Simulation summary

crystal & space group & system & functional & remark & result & lab value \\
\hline
Lu & P63/mmc & - & r2SCAN & - & electronic density of states near the Fermi level (within about 0.2 eV) 1.652 states/eV per atom; isotropic shear modulus μ (Hill approximation) 30.04 GPa; Hill Young's modulus E_H 74.22 GPa; C11 92.69 GPa; C12 33.08 GPa; C13 19.88 GPa & shear modulus = 27.2 GPa (hcp), Young's modulus = 68.4 GPa (hcp, 300 K), C11 = 86.23 GPa (single crystal, ultrasonic), C12 = 32 GPa (hcp, single crystal, 300 K, adiabatic), C13 = 28.3 GPa (hcp, single crystal, 77.2 K) \\
rhombohedral BaHgO2 & #166 & - & SevenNet-l3i5 (machine-learned potential) & - & mean atomic volume 25.2 Å3/atom & BaHgO2 (P6322): volume = 20.59 Å³/atom (diffraction) \\
B4 magnesium oxide & - & - & PET-OMAD-S (machine-learned potential) & - & θ_D from the mean sound velocity 562.3 K & MgO (periclase, Fm-3m): Debye temperature = 946 K (single crystal) \\
rhombohedral CdSnF6 & #148 & - & PBE0@PBE & - & computed energy gap 6.88 eV & - \\
tetragonal Sn2Si & #141 & - & LDA & - & computed energy gap 0.00 eV & - \\
trigonal Hf2TiN3 & #164 & - & PBEsol & - & resistivity ρ at 300 K 17.5 μΩ cm & - \\
tetragonal RuWN & #129 & at the lattice parameters of ZrWN & PW91 & - & electronic density of states near the Fermi level (within about 0.2 eV) 0.962 states/eV per atom & - \\
Au & Fm-3m & - & EAM (force field) & - & mean atomic volume 17.0 Å3/atom & volume = 16.88 Å³/atom (293 K, diffraction) \\
TiNbC & R3m & - & r2SCAN & - & length of lattice vector a 3.114 Å; unit cell dimension c 14.65 Å; density 6.186 g/cm^3; average nearest-neighbor distance 2.133 Å & - \\
hexagonal SiSn & #186 & - & GFN1-xTB (tight binding) & - & mean atomic volume 27.5 Å3/atom & - \\
rhombohedral KLaO2 & #166 & - & PET-OMAD-S (machine-learned potential) & - & bulk modulus 98 GPa & - \\
cubic ZrC (zirconium carbide) & #225 & at the lattice parameters of TaC & PBEsol & without LO-TO splitting & highest optical phonon frequency at Γ 575 cm-1 & - \\